PtFe₂Mn (Pmm2) by DFT-PBE -> lattice parameter a 3.100 Å, b 4.158 Å, length of lattice vector c 8.336 Å, calculated density 11.18 g cm⁻³, average nearest-neighbour interatomic distance 2.565 Å, shortest bond length from Fe to its first coordination sphere 2.516 Å
antiperovskite Ca3BiN (Pm-3m) by SevenNet-l3i5 (machine-learned potential) -> volume 23.8 Å³ per atom; vs experiment: volume = 23.36 Å³/atom (diffraction)
Ni₇PdGe₇Si (Pm) by DFT-PBE -> shortest bond length from Ni to its first coordination sphere 2.290 Å, maximum distance from Ni to its first-shell neighbors 2.922 Å
VSiC2 (Pm) by PET-OMat-S (machine-learned potential) -> volume 11.1 Å³ per atom
In2Mn2O7 (Fd-3m) by DFT-r2SCAN -> net spin moment 0.55 μ_B/atom
HfMo2Si2 (I4/mmm), on the lattice of HfNi2Si2 by DFT-PBE -> ρλ along the c-axis 9.527 10⁻¹⁶ Ω m²
Hf₂LaNaO₆ (Amm2), 4 GPa by DFT-PBE (remark: doubtful) -> CBM effective mass 1.11 mₑ
NbTi3Si4 (Pmmm) by DFT-PBEsol -> DOS near EF (about ±0.2 eV) 0.581 states/eV per atom, G_VRH 44.93 GPa, Young's modulus (Voigt–Reuss–Hill average) 122.5 GPa
Ni₂Co₃Si₁₀ (R3̄m), -3% (112̄0) biaxial strain by DFT-PBEsol -> calculated Eg 0.00 eV
zirconium(IV) oxide (P4₂/nmc) by DFT-r2SCAN -> calculated minimum direct energy gap 4.676 eV; vs experiment: ZrO2 (tetragonal, P42/nmc): smallest direct gap = 5.87 eV (film, nanostructure, 5 nm layers in Al2O3 nanolaminate, Al2O3 absorption subtracted, optical transmission and reflection)
WN (Fm-3m) by PET-OMat-S (machine-learned potential) -> formation energy 0.21 eV atom⁻¹; vs experiment: WN (δ, WC-type, P-6m2): formation enthalpy = -24.5 kJ/mol, or -0.127 eV/atom (298 K)
Nb2O5 (Pbam), +0.5% uniaxial strain along [010] by revTPSS (remark: doubtful) -> mh* (harmonic average over directions) 3.948 mₑ
Co₂Fe (C2/m), -1.5% (001) biaxial strain by MEAM (force field) -> volume 11.2 Å³ per atom
GaP (P63mc), on the lattice of InP by GFN1-xTB (tight binding) -> G_VRH 28.24 GPa, Young's modulus (Voigt–Reuss–Hill average) 64.12 GPa, elastic stiffness coefficient c11 70.86 GPa, elastic stiffness coefficient c12 12.29 GPa, elastic stiffness coefficient c13 7.15 GPa, elastic stiffness coefficient c33 69.16 GPa; vs experiment: unstrained GaP (F-43m): Young's modulus = 139 GPa (polycrystal, 298 K); unstrained GaP (zincblende, F-43m): shear modulus = 58 GPa (isotropic polycrystal average)
Ni₂PdCoGe₄ (Pm), +0.75% [100] uniaxial strain by DFT-PBEsol -> maximum distance from Pd to its first-shell neighbors 2.880 Å, average transverse strain -0.310 %
W₂CoMnO₈ (P2), -0.75% [001] uniaxial strain by CHGNet 0.3.0 (machine-learned potential) -> volume 11.8 Å³ per atom
CuPt-ordered InGaAs2 (R3m), +0.8% biaxial strain in the (0001) plane by DFT-PBE -> relative change in the (0001) interplanar spacing -0.391 %
Ir₂MgSi (Fm3̄m) by DFT-r2SCAN -> volume 13.4 Å³ per atom
Al₂GaAs₃ (I4̄m2), -1% (001) biaxial strain by DFT-PBE (remark: doubtful) -> static εr 13.0
MnFe3 (P4/mmm) by WC -> net spin moment 1.76 μ_B/atom
ZnCdMg₂O₄ (P3m1), +2% (112̄0) biaxial strain by DFT-PBEsol -> volume 13.1 Å³ per atom
CaFeF4 (I4/mcm) by AM05+U -> calculated Eg 2.98 eV
SnSi₄C₅ (R3m), -1.5% [112̄0] uniaxial strain by GFN1-xTB (tight binding) -> mh* (harmonic average over directions) 1.138 mₑ, ΔE vs. the undeformed cell 2.914 meV per atom, σ_uniaxial (tensile > 0) -5.360 GPa
Al₂LuLaO₆ (P4/mmm) by DFT (LDA) -> calculated Eg 3.10 eV
TiNi2Al (Fm-3m) by PET-OMat-S (machine-learned potential) -> bulk elastic modulus 164 GPa
AlB3N4 (Amm2), at 1 GPa by GFN1-xTB (tight binding) (remark: doubtful: it relaxed to a cell whose proportions differ from the given one's by over 8%) -> mh* (harmonic average over directions) 1.420 mₑ
AlGa₂ScO₆ (R3), sheared by +2.4% between the [112̄0] and [11̄00] axes by DFT-PBE -> CBM effective mass 0.36 mₑ
VCo2Si6 (P-3m1) by DFT-r2SCAN -> DOS near EF (about ±0.2 eV) 0.337 states/eV per atom
MoWO₆ (P4/n), +1% [100] uniaxial strain by PET-OMat-S (machine-learned potential) -> volume 14.2 Å³ per atom
Ga₃ScMg₂O₈ (R3̄m) by SevenNet-l3i5 (machine-learned potential) -> G_VRH 66.39 GPa, Young's modulus (Voigt–Reuss–Hill average) 173.8 GPa, elastic stiffness coefficient c11 258.2 GPa, elastic stiffness coefficient c12 110.8 GPa, elastic stiffness coefficient c13 88.68 GPa, elastic stiffness coefficient c33 274.9 GPa
Nb₂Ta₂AsP₃ (C2), +2% uniaxial deformation along [100], cell otherwise fixed by DFT-PBE (remark: doubtful) -> DOS near EF (about ±0.2 eV) 0.109 states/eV per atom
Pd (Fm-3m), at 1.5 GPa by DFT-PBEsol -> volume 14.5 Å³ per atom; vs experiment: Pd (Fm-3m) at ambient pressure: volume = 14.71 Å³/atom (diffraction)